With BEEF-vdW, we obtain for tetragonal bismuth oxyiodide (P4/nmm) a formation energy from the elements of -1.0 eV per atom.
Calculations on orthorhombic Cr3B4 (Immm) with HSEsol yield a V/N of 8 Å^3/atom. In the lab, Cr3B4 (Immm) shows a volume of 8.20 Å³/atom (diffraction).
With revPBE+D3, we obtain for scheelite-type lithium gadolinium fluoride a lattice constant a of 5.254 Å and a lattice parameter c of 11.046 Å.
Calculations on beta-brass (CuZn) with r2SCANh yield a V/N of 12 Å^3/atom. As measured, it has a volume of 12.77 Å³/atom (diffraction).
With LDA, we obtain for cubic HoIr (Pm-3m) a V/N of 18 Å^3/atom. As measured, HoIr (Pm-3m) has a volume of 19.36 Å³/atom (diffraction).
Calculations on tetragonal TlInTe2 (I4/mcm) with PBEsol yield a lattice constant a of 8.406 Å and a lattice parameter c of 7.130 Å. Measurements on TlInTe2 (I4/mcm) find a = 8.494 Å.
Calculations on Cu3N (Pm-3m) with vdW-DF3-opt2 yield a V/N of 14 Å^3/atom. Measurements on Cu3N (Pm-3m) find a volume of 13.87 Å³/atom (diffraction).
Calculations on gamma-silver tungstate with PBEsol yield a formation energy from the elements of -1.2 eV per atom. Experiment gives Ag2WO4 (phase not stated) a formation enthalpy of -221.2 kcal/mol (298 K).
With HSE06, we obtain for orthorhombic YNiC2 (Amm2) a lattice constant a of 3.585 Å, a b lattice parameter of 4.469 Å and a lattice parameter c of 5.994 Å. In the lab, it shows a = 3.572, b = 4.507, c = 6.032 Å (single crystal, 320 K, single-crystal X-ray diffraction, on the paper's own axes).
With revPBE+D3, we obtain for L12 ZrRh3 (Pm-3m) a shear modulus (isotropic average) of 132 GPa, an isotropic modulus of elasticity E of 335 GPa, an isotropic Poisson ratio ν of 0.266, a C11 of 360 GPa, a C12 of 178 GPa and a C13 of 178 GPa.
Calculations on C15 YFe2 with PBEsol yield a lattice constant a of 7.120 Å. Experiment gives YFe2 (Fd-3m) a = 7.37 Å (C15).
Calculations on orthorhombic BaHgS2 (Pmc2_1) (based on the r²SCAN-rVV10 crystal structure) with r2SCANh yield a computed smallest direct gap of 2.03 eV.
Calculations on stibnite antimony trisulfide with OFR2, Reuss's bound, as under hydrostatic pressure yield a bulk elastic modulus of 21 GPa. In experiments on it, the bulk modulus is 27.2 GPa (300 K, synchrotron powder XRD).
With PBEsol, we obtain for Rb3Nb2AsSe11 (Cc) a computed smallest direct gap of 1.21 eV.
With PET-OMATPES (a learned potential that was trained on r2SCAN), at its own relaxed structure and not DFT's, we obtain for Fe2MnGa (Fm-3m) (remark: in space group I4/mmm) a formation energy from the elements of -0.1 eV per atom.
Calculations on cubic mercury telluride (F-43m) with HSE06 yield a TO phonon wavenumber at the Brillouin zone centre of 104 cm⁻¹. In the lab, it shows a zone-centre TO phonon of 118 cm⁻¹ (300 K).